{"compound": "VPd7Ge2", "space_group": "I4/mmm", "method": "r²SCAN", "volume per atom [Å^3/atom]": 15.7}
{"compound": "GaBN2", "space_group": "P-6m2", "system": "at 4 GPa", "method": "PET-MAD-S 1.6+D3(BJ) (machine-learned potential)", "volume per atom [Å^3/atom]": 11.1}
{"compound": "LaCuO3", "space_group": "Pm-3m", "method": "LDA", "volume per atom [Å^3/atom]": 11.0, "expt.": "LaCuO3 (P4/mmm): volume = 11.59 Å³/atom (diffraction)"}
{"compound": "La4AuAg2Ga", "space_group": "R-3m, #166", "method": "SevenNet-l3i5 (machine-learned potential)", "volume per atom [Å^3/atom]": 27.7}
{"compound": "Sc4AuAg2Cd", "space_group": "R-3m, #166", "system": "under uniaxial strain of +3% in the [0001] direction", "method": "PET-OMat-S (machine-learned potential)", "volume per atom [Å^3/atom]": 20.9}
{"compound": "W5Si3", "space_group": "I4/mcm", "system": "at 6 GPa", "method": "r²SCAN", "volume per atom [Å^3/atom]": 14.0}
{"compound": "MgCu2SiSe4", "space_group": "Pmn21", "system": "+0.5% uniaxial strain along [010]", "method": "GGA-PBEsol", "volume per atom [Å^3/atom]": 21.7, "expt.": "unstrained MgCu2SiSe4 (Pmn21): volume = 21.98 Å³/atom (293 K, diffraction)"}
{"compound": "CaAg2SnSe4", "space_group": "I-42m, #121", "method": "PET-OMAD-S (machine-learned potential)", "volume per atom [Å^3/atom]": 28.2}